DFT results

Ti$_{2}$N$_{2}$O in Cmc2$_{1}$ by HSE06+BSE → refractive index at 589 nm with excitons 2.625
GeSn$_{3}$O$_{8}$ in Pmmm by hybrid DFT (HSE06) → calculated smallest direct gap 2.650 eV
Mg$_{3}$ZnSi$_{2}$O$_{8}$ in R$\bar{3}$m by rigid-ion Morse (force field) → shear modulus (Hill average) 100.5 GPa, Young's modulus (Hill average) 255.4 GPa, elastic constant C11 323.4 GPa, elastic constant C12 121.5 GPa, elastic constant C13 110.6 GPa, elastic constant C33 337.5 GPa
NbMo$_{2}$ in Fmmm by vdW-DF2 → volume 17.5 Å³ per atom
Sn$_{3}$Pb$_{3}$S$_{2}$Se$_{4}$ in C2, -0.5% biaxial strain parallel to (010) by DFT-PBEsol → lowest optical phonon at the zone centre (negative if imaginary) 34.21 cm⁻¹
HfSeH$_{2}$ in Pmn2$_{1}$ by DFT (LDA) (remark: doubtful: it includes the strain energy of another functional's geometry) → formation energy -0.91 eV per atom
W in Pm$\bar{3}$n, +1% strain applied along the [110] axis by DFT (r2SCAN) → density 18.86 g/cm³, mean distance to the nearest neighbour 2.600 Å, shortest distance from W to its first shell of neighbours 2.524 Å, longest distance from W to its first shell of neighbours 3.114 Å, mean transverse strain -0.321 %; vs expt.: unstrained W (β-W (A15), Pm-3n): density 19 g/cm³ (X-ray density from lattice constant)
NaAg$_{3}$Cl$_{2}$I$_{2}$ in C2 by DFT-PBEsol → bulk modulus 17 GPa
Cd$_{3}$ZnS$_{2}$Te$_{2}$ in Pmm2 by DFT (r2SCAN) (remark: without LO-TO splitting) → highest zone-center phonon 266 cm⁻¹
PbGeO$_{4}$ in P2$_{1}$/c by DFT (r2SCAN) → formation energy -1.26 eV per atom
SrScF$_{5}$ in P$\bar{1}$, in the SrAuF$_{5}$ lattice by hybrid DFT (HSE06) → calculated band gap 6.18 eV
BAs in R$\bar{3}$m by DFT-PBEsol → volume 13.8 Å³ per atom; vs expt.: BAs (F-43m): volume 13.63 Å³/atom (diffraction)
AlP in P42/mnm by sX-LDA → calculated smallest direct gap 2.125 eV; vs expt.: AlP (phase not stated): smallest direct gap 3.62 eV (77 K)
Ga$_{3}$Al$_{2}$As$_{3}$P$_{2}$ in Cm by hybrid DFT (HSE06) → calculated band gap 2.08 eV
NiAs-type IrSn, +0.5% biaxial strain parallel to (11$\bar{2}$0) by MACE-MPA-0 (machine-learned potential) → lowest optical phonon at the zone centre (negative if imaginary) 93.68 cm⁻¹
MnBeGeSiAs4 in I-4 by DFT-PBEsol → lowest optical phonon at the zone centre (negative if imaginary) 81.62 cm⁻¹
TlAlPAs in Cm, in the InAlPAs lattice by evGW@r²SCAN → calculated smallest direct gap 1.145 eV
PdPtSn2S8 in P-1 by PET-MAD-S 1.6+D3(BJ) (machine-learned potential) (remark: without LO-TO splitting) → highest zone-center phonon 340 cm⁻¹
MgMn$_{3}$OTe$_{3}$ in C2 by DFT-PBEsol (remark: doubtful) → largest spin moment on one atom 3.751 μB
CaAuLi in Imm2, external pressure of 6 GPa by DFT (r2SCAN) → density of states within about 0.2 eV of the Fermi level 0.442 states/eV per atom
CrAl$_{5}$ in P6$_{3}$22 by PET-OMAD-S (machine-learned potential) → bulk modulus 103 GPa
KRbH$_{2}$I$_{4}$ in I422 by DFT (r2SCAN) → density 3.589 g/cm³, mean distance to the nearest neighbour 2.374 Å, lattice constant a 8.127 Å, lattice constant c 8.887 Å, mean distance from Rb to its 8 nearest neighbours 3.757 Å, mean distance from K to its 8 nearest neighbours 3.757 Å
ScHf3N4 in Cmmm, on the lattice of ScTi3N4 by DFT (r2SCAN) → density of states within about 0.2 eV of the Fermi level 0.225 states/eV per atom
YNbO$_{4}$ in P2/c, uniaxial [100] strain of +2.4%, laterally clamped by HISS → lowest optical phonon at the zone centre (negative if imaginary) 137.7 cm⁻¹